DFT results

intermetallic Ni2AgSn (space group Fm-3m, #225) by r2SCAN -> bulk modulus B 151 GPa
indium gallium selenide In3GaSe4 (space group P3m1, #156) by PET-OMat-S+D3(BJ) (machine-learned potential) -> bulk modulus B 28 GPa
magnesium manganese oxide MgMnO2 (space group P3m1, #156) by PBEsol (remark: not the ground state) -> bulk modulus B 124 GPa
WGeSi (space group Cm) by SevenNet-l3i5 (machine-learned potential) -> bulk modulus B 200 GPa
PbGe5C2 (space group P3m1, #156) by GFN1-xTB (tight binding) -> bulk modulus B 57 GPa
Y2Se3 (space group R-3m) by PBE+D3(BJ) -> bulk modulus B 33 GPa
GeZrO4 (space group Cmmm, #65) by LDA -> bulk modulus B 239 GPa; vs measured: GeZrO4 (I41/a): bulk modulus 238 GPa (high-pressure angle-dispersive powder X-ray diffraction)
zinc scandium oxide Zn2Sc2O5 (space group P63/mmc, #194) by SevenNet-0 (machine-learned potential) -> bulk modulus B 143 GPa